Zn2Ag4Ca3Sr3 [C2/m, monoclinic] was studied in r2SCAN+D3(BJ), where its volume equals 26.4 Å³/atom.
Within r2SCAN+SOC, NbTi [I4/mmm, tetragonal] is found to have a volume of 17.6 Å³/atom.
Within HSE06, SrRhSn [P4/nmm] is found to have a volume of 25.8 Å³/atom.
Within r2SCAN+SOC, AuIn3Sb4 [I-42m, tetragonal] is found to have a volume of 33.6 Å³/atom.
Within r²SCAN, MgNaBN2 [I-4m2, tetragonal] is found to have a volume of 14.7 Å³/atom.
Experiment gives PbO2 (P42/mnm) a volume of 13.87 Å³/atom (diffraction). Within PBEsol, plumbic oxide (PbO2) [C2/m, monoclinic] is found to have a volume of 14.8 Å³/atom.
Within mBEEF, wurtzite-stannite ZnAg2SiS4 is found to have a volume of 21.2 Å³/atom.
CuIn2PSe2 [I-4m2] (at 8 GPa) was studied in PET-OMAD-S (machine-learned potential), where its volume equals 22.2 Å³/atom.